First-principles data

## orthorhombic HInO2 [Pmn2_1]
GW (G₀W₀@PBE) results
calculated minimum direct band gap: 3.477 eV
experiment: optical gap 3.7 eV (at an unstated temperature, by diffuse reflectance, on a powder)

## Ca3PAs [Pmm2]
HSE06 hybrid DFT results
calculated minimum direct band gap: 2.167 eV

## B2AlSb3 [C2221]
HSE06@PBE results
calculated minimum direct band gap: 0.893 eV

## tetragonal CdTeMoO6 [P-42_1m], -1.2% biaxial strain in the (001) plane
PBE+D3(BJ) results
calculated minimum direct band gap: 3.148 eV
experiment: unstrained CdTeMoO6 (tetragonal, P-421m): band gap 3.59 eV

## tetragonal CdZn2S3 (cadmium zinc sulfide) [I-4m2], +2% biaxial strain in the (001) plane
PBE+D3(BJ) results
calculated minimum direct band gap: 1.605 eV

## orthorhombic BaCaPI [Pmm2]
HSE06 hybrid DFT results
calculated minimum direct band gap: 1.762 eV

## hexagonal CaGa2P2 (calcium gallium phosphide) [P6_3/mmc], at 3 GPa
WC results
remark: doubtful: the gap is so narrow that the bands may be crossed or inverted
calculated minimum direct band gap: 1.011 eV

## trigonal ordered MoS0.25Te1.75 [P3m1], -1.2% biaxial strain in the (0001) plane
DFT (PBE) results
remark: doubtful: the gap is so narrow that the bands may be crossed or inverted
calculated minimum direct band gap: 0.058 eV

## orthorhombic AgInAsCl [I2_12_12_1], -2% biaxial strain in the (001) plane
HSE06@PBE results
remark: doubtful: the step to a band edge, which was taken from another method's bands, may not hold here
calculated minimum direct band gap: 1.044 eV

## tetragonal Mg4NSbCl2 [I-4m2]
AM05 results
calculated minimum direct band gap: 0.629 eV

## Zn3InGaO6 [R3m]
revTPSS results
calculated minimum direct band gap: 0.932 eV

## cubic disodium oxide [Pn-3m], on the lattice of Ag2O
PBEsol0 results
calculated minimum direct band gap: 2.738 eV